Compound & Symmetry & Case & lab value & Functional & Remark & Result \\
\hline
GaP (gallium monophosphide) & - & - & bulk modulus 91.43 GPa & SevenNet-l3i5 (machine-learned potential) & - & bulk modulus 73 GPa \\
Ge2Ga2O5 & P-3m1 & - & - & PBE & - & electron effective mass 0.21 m_e \\
tetragonal tungsten molybdenum oxide (WMoO$_{6}$) & P4mm, tetragonal & P = 3 GPa & - & MACE-MPA-0 (machine-learned potential) & - & lowest optical phonon at the zone centre (negative if imaginary) -93.20 cm⁻¹ \\
MgZnSe2 & R3m & - & - & PBEsol & - & lattice constant a 4.084 Å; lattice constant c 20.13 Å; density 4.242 g/cm³; mean distance to the nearest neighbour 2.473 Å; shortest distance from Se to its first shell of neighbours 2.441 Å; longest distance from Se to its first shell of neighbours 2.577 Å \\
orthorhombic Ti$_{2}$N$_{2}$O & Cmc2$_{1}$, orthorhombic & - & - & mBJ & - & electron effective mass 1.03 m_e \\
tetragonal titanium tantalum oxide (TiTaO$_{4}$) & P$\bar{4}$m2, tetragonal & P = 4 GPa & - & PBEsol & - & volume 10 Å³/atom \\
LaScBr4Cl2 & Pm & - & - & HSEsol & - & theoretical band gap 3.6 eV \\
orthorhombic AsNbO$_{4}$ & Pmn2$_{1}$, orthorhombic & under uniaxial strain of +2.4% in the [001] direction, other dimensions fixed & - & PBE+D3(BJ) & - & theoretical band gap 2.7 eV \\
rhombohedral cesium triiodogermanate & - & - & - & PBEsol & - & shear modulus (Hill average) 10.38 GPa; Young's modulus (Hill average) 25.90 GPa; elastic constant C11 33.93 GPa; elastic constant C12 10.41 GPa; elastic constant C13 10.78 GPa \\
orthorhombic GeSi$_{5}$ & Imm2, orthorhombic & +1% strain applied along the [001] axis & - & GW (G0W0@PBE) & - & theoretical smallest direct gap 1.590 eV \\
SnSi5 & P3m1 & - & - & LDA & - & lowest optical phonon at the zone centre (negative if imaginary) 70.10 cm⁻¹ \\
hcp Ir & P63/mmc & - & - & TPSS & doubtful & mean Fermi velocity 5.243 10⁵ m/s \\
hexagonal AlP (aluminum monophosphide) & P$\bar{6}$m2, hexagonal & - & - & MACE-MPA-0 (machine-learned potential) & - & energy relative to the wurtzite structure 465.1 meV/atom \\
monoclinic cobalt diarsenide & - & - & band gap 0.35 eV (thermal gap, approximate) & PBEsol & doubtful: the gap is so narrow that the bands may be crossed or inverted & theoretical band gap 0.1 eV \\
orthorhombic Ga$_{2}$Al$_{2}$SbAs$_{3}$ & Fmm2, orthorhombic & P = 4 GPa & - & PBEsol & - & longest distance from Al to its first shell of neighbours 2.584 Å; change in volume -5.264 % \\
tetragonal HfGe$_{3}$O$_{8}$ & P$\bar{4}$2m, tetragonal & - & - & optB88-vdW & - & hole mass (harmonic mean over directions) 1.681 m_e \\
W$_{3}$S$_{4}$Se$_{2}$ & - & 2D sheet & - & HSE06@PBE & - & theoretical band gap 2.3 eV \\
hcp titanium & - & strained +3.6% in shear between [0001] and [1$\bar{1}$00] & - & PBEsol & - & lowest optical phonon at the zone centre (negative if imaginary) 125.8 cm⁻¹ \\
orthorhombic Ge$_{2}$SiC & Pmm2, orthorhombic & P = 12 GPa & - & vdW-DF-cx & - & density of states within about 0.2 eV of the Fermi level 0.131 states/eV per atom \\
monoclinic cadmium manganese selenide (CdMnSe$_{2}$) & Pm, monoclinic & - & - & rSCAN & doubtful: it includes the strain energy of another functional's geometry & formation energy -0.8 eV/atom \\
rhombohedral Y$_{2}$O$_{3}$ (yttrium sesquioxide) & R$\bar{3}$c, rhombohedral & (11$\bar{2}$0)-plane biaxial strain: -2.4% & - & PBE & - & strain normal to the (11-20) plane 1.948 % \\
rhombohedral zirconium tin sulfide (ZrSn$_{3}$S$_{8}$) & R$\bar{3}$m, rhombohedral & - & - & GLLB-SC & - & hole mass (harmonic mean over directions) 0.935 m_e \\
monoclinic Si$_{2}$CO$_{6}$ & C2, monoclinic & - & - & HSE06@PBE & - & theoretical smallest direct gap 8.635 eV \\
Ge2Ga2Se5 & P-3m1 & - & - & SCAN & - & density of states within about 0.2 eV of the Fermi level 0.147 states/eV per atom \\
Heusler LiPd$_{2}$Ge & - & - & - & PBE & - & formation energy -0.6 eV/atom \\
tetragonal RhCo$_{5}$Al$_{6}$ intermetallic & P4/mmm, tetragonal & - & - & PBEsol & - & volume 12 Å³/atom \\
monoclinic tin germanide (SnGe$_{7}$) & Cm, monoclinic & biaxially strained by +2% in the (001) plane, cell otherwise fixed & - & PBEsol & - & mean distance to the nearest neighbour 2.505 Å; shortest distance from Sn to its first shell of neighbours 2.616 Å; longest distance from Sn to its first shell of neighbours 2.670 Å \\
wurtzite GaAs & P63mc & - & GaAs (cubic, F-43m): band gap 1.4 eV (298 K) & WC & doubtful: the gap is so narrow that the bands may be crossed or inverted & theoretical band gap 0.1 eV \\
InGaN2 & P-4m2 & +5.4% shear strain between [110] and [001] & In0.5Ga0.5N (alloy, wurtzite, P63mc): band gap 1.75 eV (film, 295 K, optical absorption) & rSCAN & - & theoretical smallest direct gap 0.642 eV \\
Li2CuN & P3m1 & - & - & PBE & doubtful: it includes the strain energy of another functional's geometry & formation energy -0.1 eV/atom \\
Mg2CdZn3O6 & Cm & -2.25% uniaxial strain along [001] & - & PBEsol & doubtful & static dielectric constant 9 \\
orthorhombic rubidium potassium copper oxide (RbKCu$_{2}$O$_{4}$) & Amm2, orthorhombic & (001)-plane biaxial strain: +0.8% & - & MACE-MPA-0+D3(BJ) (machine-learned potential) & doubtful: it relaxed to a cell whose proportions differ from the given one's by over 8% & volume 18 Å³/atom \\